We ran rVV10 on SnSiC (space group P-3m1) (-3% uniaxial strain along [1-100]) and found that its electronic DOS in a window of about ±0.2 eV centered on the Fermi energy is 0.118 states/eV per atom.

We ran AM05+SOC on VFe<sub>3</sub> (space group Pm-3m) (remark: doubtful) and found that its net spin moment is 1.09 μB per atom.

When SnSe<sub>2</sub> (space group I4/mcm) is calculated with SevenNet-l3i5 (machine-learned potential), the mean atomic volume is 26.6 Å3/atom. In the lab, SnSe2 (P-3m1) shows a volume of 25.73 Å³/atom (diffraction).

We ran MACE-MPA-0 (machine-learned potential) on NaBTiO<sub>4</sub> (space group I-4) and found that its elastic constant C<sub>44</sub> is 27.63 GPa, its isotropic Poisson ratio (VRH) is 0.246, its polycrystalline longitudinal sound velocity is 6.163 km/s, its shear sound speed (polycrystalline) is 3.577 km/s and its Debye temperature from elastic constants is 500.9 K.

We ran DFT-HSE06 on Rb2VCl3F (space group Immm) (remark: not the ground state) and found that its softest optical mode frequency at q = 0 (negative if unstable) is 47.23 cm-1.

When HfAg2 (space group P4/nmm) is calculated with DFT-PBEsol (remark: doubtful), the electronic DOS in a window of about ±0.2 eV centered on the Fermi energy is 0.269 states/eV per atom.

When CuCd2AlSe4 (space group I-42m) is calculated with DFT-r2SCAN, the computed minimum direct band gap is 0.939 eV.

We ran r2SCAN0 on Li2CrInO4 (space group C2/m) and found that its net spin moment is 0.00 μB per atom.

When ScMgAu2 (space group P4/mmm) is calculated with DFT (LDA), the mean atomic volume is 17.6 Å3/atom.

When L12 MnNi3 (space group Pm-3m) (+2% uniaxial strain along [110]) is calculated with DFT-HSE06, the computed band gap is 0.00 eV. As measured, unstrained MnNi3 (ordered fcc, Pm-3m) has a band gap of 0 eV (metallic, no gap).

When NaAg<sub>4</sub>Br<sub>5</sub> (space group I4/mmm) (+0.8% (001) biaxial strain) is calculated with DFT-HSE06 (remark: without LO-TO splitting), the highest optical phonon frequency at Γ is 157 cm-1.

We ran MS0 on K<sub>2</sub>CdBr<sub>2</sub>Cl<sub>2</sub> (space group C2/m) (-2.25% (001) biaxial strain) and found that its mean atomic volume is 30.4 Å3/atom.

We ran SevenNet-0 (machine-learned potential) on CuAg<sub>2</sub>C<sub>3</sub>N<sub>3</sub>Se<sub>3</sub> (space group Cm) and found that its formation energy is 0.24 eV per atom.

When Ga<sub>2</sub>AlBSb<sub>4</sub> (space group I-42m) is calculated with DFT-PBEsol, the computed band gap is 0.41 eV.

We ran optPBE-vdW on MgSn<sub>5</sub> (space group R32) and found that its mean atomic volume is 27.3 Å3/atom.

When rock-salt CdS (space group Fm-3m) (+1% uniaxial strain along [111]) is calculated with DFT-HSE06, the computed band gap is 0.93 eV. In the lab, unstrained CdS (P63mc) shows a band gap of 2.4 eV (295 K).

We ran PET-OMAD-S (machine-learned potential) on zinc-blende CdSe and found that its modulus of rigidity (Hill average) is 14.66 GPa, its Young's modulus (Voigt–Reuss–Hill average) is 40.14 GPa, its elastic constant C<sub>11</sub> is 62.16 GPa, its elastic constant C<sub>12</sub> is 45.61 GPa, its elastic constant C<sub>44</sub> is 21.49 GPa and its highest Γ-point phonon frequency of the simulation cell is 181.5 cm-1. Experiment gives CdSe (F-43m) a Young's modulus of 53 GPa (film, on GaSb (211)B substrate, nanoindentation). Experiment gives CdSe (P63mc) a shear modulus of 15.29 GPa (polycrystal, 295 K, from pulse-echo speeds of sound).

When GaIn<sub>4</sub>As<sub>3</sub>P<sub>2</sub> (space group R3m) (at 1 GPa) is calculated with GFN1-xTB (tight binding), the mean atomic volume is 25.8 Å3/atom.

When PtCo3Si4 (space group R3) is calculated with vdW-DF, the computed band gap is 0.00 eV.

When Ti3WAl4 (space group C2/m) is calculated with DFT-r2SCAN, the mean W-site bond distance (CN = 12) is 2.804 Å.

We ran DFT (LDA) on CdZn<sub>3</sub>O<sub>4</sub> (space group R3m) and found that its mean atomic volume is 12.4 Å3/atom.

We ran optB88-vdW on RuCu4Al5 (space group P4/mmm) and found that its electronic DOS in a window of about ±0.2 eV centered on the Fermi energy is 0.210 states/eV per atom.

We ran DFT (LDA) on PdCuZnAl (space group F-43m) and found that its mean atomic volume is 13.0 Å3/atom.

We ran DFT-PBEsol on SrMg<sub>2</sub>As<sub>2</sub> (space group P-3m1) and found that its computed band gap is 1.23 eV.